{"formula": "TeO2", "sg": "P43212", "xc": "DFT (PBEsol)", "Hill-averaged shear modulus G_H [GPa]": 30.68, "Hill-averaged Young's modulus [GPa]": 75.06, "elastic modulus C11 [GPa]": 60.13, "elastic modulus C12 [GPa]": 42.56, "elastic modulus C13 [GPa]": 21.16, "elastic modulus C33 [GPa]": 123.2, "measured": "shear modulus 20.42 GPa (tetragonal, 293 K, Hill average from single-crystal constants, ultrasonic pulse), Young's modulus 45 GPa, C11 55.9 GPa (paratellurite), C12 48.6 GPa, C13 24.7 GPa (single crystal, resonant ultrasound down to 10 K), C33 105.8 GPa (single crystal)"}
{"formula": "KFeSSe", "sg": "Cc, No. 9", "xc": "MACE-MPA-0 (machine-learned potential)", "remark": "not the ground state", "Hill-averaged shear modulus G_H [GPa]": 7.42, "Hill-averaged Young's modulus [GPa]": 19.66}
{"formula": "Hg3Zn2Se2Te3", "sg": "R3m, No. 160", "xc": "PET-OMAD-S (machine-learned potential)", "Hill-averaged shear modulus G_H [GPa]": 15.31, "Hill-averaged Young's modulus [GPa]": 41.36, "elastic modulus C11 [GPa]": 67.51, "elastic modulus C12 [GPa]": 32.80, "elastic modulus C13 [GPa]": 33.40, "elastic modulus C33 [GPa]": 84.32}
{"formula": "Eu6ZnIn", "sg": "P-6m2, No. 187", "xc": "PET-OMat-S (machine-learned potential)", "Hill-averaged shear modulus G_H [GPa]": 6.53, "Hill-averaged Young's modulus [GPa]": 17.47, "elastic modulus C11 [GPa]": 23.67, "elastic modulus C12 [GPa]": 14.09, "elastic modulus C13 [GPa]": 12.75, "elastic modulus C33 [GPa]": 35.88}
{"formula": "ZrTaSi4", "sg": "F222, No. 22", "xc": "PET-OMat-S (machine-learned potential)", "Hill-averaged shear modulus G_H [GPa]": 109.3, "Hill-averaged Young's modulus [GPa]": 263.8}
{"formula": "ReSTe", "sg": "F-43m, No. 216", "xc": "DFT (PBEsol)", "Hill-averaged shear modulus G_H [GPa]": 46.49, "Hill-averaged Young's modulus [GPa]": 117.1, "elastic modulus C11 [GPa]": 134.7, "elastic modulus C12 [GPa]": 54.32, "elastic modulus C44 [GPa]": 51.25, "VRH Poisson's ratio": 0.259}
{"formula": "Mo3HfS8", "sg": "P-6m2, No. 187", "xc": "GFN1-xTB (tight binding)", "remark": "doubtful: it relaxed to a cell whose proportions differ from the given one's by over 8%", "Hill-averaged shear modulus G_H [GPa]": 20.52, "Hill-averaged Young's modulus [GPa]": 54.41, "elastic modulus C11 [GPa]": 132.1, "elastic modulus C12 [GPa]": 51.79, "elastic modulus C13 [GPa]": 13.40}
{"formula": "Mg2Cd2HgSe5", "sg": "P3m1, No. 156", "xc": "PET-MAD-S 1.6 (machine-learned potential)", "Hill-averaged shear modulus G_H [GPa]": 16.35, "Hill-averaged Young's modulus [GPa]": 44.02, "elastic modulus C11 [GPa]": 70.82, "elastic modulus C12 [GPa]": 38.52, "elastic modulus C13 [GPa]": 33.77, "elastic modulus C33 [GPa]": 75.94}
{"formula": "TaOTe", "sg": "Cmmm", "xc": "SevenNet-0 (machine-learned potential)", "remark": "doubtful: it relaxed to a cell whose proportions differ from the given one's by over 8%", "Hill-averaged shear modulus G_H [GPa]": 39.43, "Hill-averaged Young's modulus [GPa]": 107.7}
{"formula": "HgZn5S5Te", "sg": "P3m1, No. 156", "xc": "MACE-MPA-0 (machine-learned potential)", "Hill-averaged shear modulus G_H [GPa]": 19.39, "Hill-averaged Young's modulus [GPa]": 52.43, "elastic modulus C11 [GPa]": 84.55, "elastic modulus C12 [GPa]": 43.64, "elastic modulus C13 [GPa]": 40.86, "elastic modulus C33 [GPa]": 115.3}
{"formula": "lithium chloride", "sg": "P63mc, No. 186", "xc": "DFT (PBEsol)", "Hill-averaged shear modulus G_H [GPa]": 7.79, "Hill-averaged Young's modulus [GPa]": 21.25, "elastic modulus C11 [GPa]": 36.93, "elastic modulus C12 [GPa]": 22.18, "elastic modulus C13 [GPa]": 20.50, "measured": "LiCl (NaCl structure, Fm-3m): Young's modulus 47.97 GPa (polycrystal, 298 K, Voigt-Reuss-Hill average of single-crystal constants, from single-crystal elastic constants); LiCl (rock salt, Fm-3m): shear modulus 19.26 GPa (295 K, Hill average of measured single-crystal constants, ultrasonic pulse)"}
{"formula": "titanium dioxide", "sg": "Pa-3, No. 205", "case": "in the SnO2 lattice", "xc": "DFT (PBEsol)", "Hill-averaged shear modulus G_H [GPa]": 58.01, "Hill-averaged Young's modulus [GPa]": 149.9, "elastic modulus C11 [GPa]": 204.5, "elastic modulus C12 [GPa]": 77.82, "elastic modulus C44 [GPa]": 54.70, "measured": "unstrained TiO2 (tetragonal): shear modulus 113 GPa (polycrystal, 293 K), Young's modulus 280 GPa"}
{"formula": "InGaN2", "sg": "P-4m2", "xc": "DFT-LDA", "Hill-averaged shear modulus G_H [GPa]": 70.99, "Hill-averaged Young's modulus [GPa]": 185.7, "elastic modulus C11 [GPa]": 283.1, "elastic modulus C12 [GPa]": 64.16, "elastic modulus C13 [GPa]": 133.9}
{"formula": "wurtzite gallium arsenide", "sg": "P63mc, No. 186", "xc": "DFT (PBE)", "Hill-averaged shear modulus G_H [GPa]": 38.83, "Hill-averaged Young's modulus [GPa]": 96.31, "elastic modulus C11 [GPa]": 119.5, "elastic modulus C12 [GPa]": 39.90, "elastic modulus C13 [GPa]": 25.10, "measured": "GaAs (F-43m): Young's modulus 117 GPa; GaAs (zincblende, F-43m): shear modulus 48.8 GPa (isotropic polycrystal average)"}
{"formula": "Cu2GaAlO4", "sg": "P-3m1, No. 164", "xc": "MACE-MPA-0 (machine-learned potential)", "Hill-averaged shear modulus G_H [GPa]": 64.23, "Hill-averaged Young's modulus [GPa]": 168.8, "elastic modulus C11 [GPa]": 232.9, "elastic modulus C12 [GPa]": 79.47, "elastic modulus C13 [GPa]": 86.83, "elastic modulus C33 [GPa]": 445.0}
{"formula": "Na2YSe2F", "sg": "Cmmm, No. 65", "xc": "SevenNet-0 (machine-learned potential)", "Hill-averaged shear modulus G_H [GPa]": 23.70, "Hill-averaged Young's modulus [GPa]": 61.30, "VRH Poisson's ratio": 0.293, "longitudinal acoustic velocity (polycrystalline average) [km/s]": 4.774, "polycrystalline shear wave velocity [km/s]": 2.582, "elastic Debye temperature θ_D [K]": 296.3}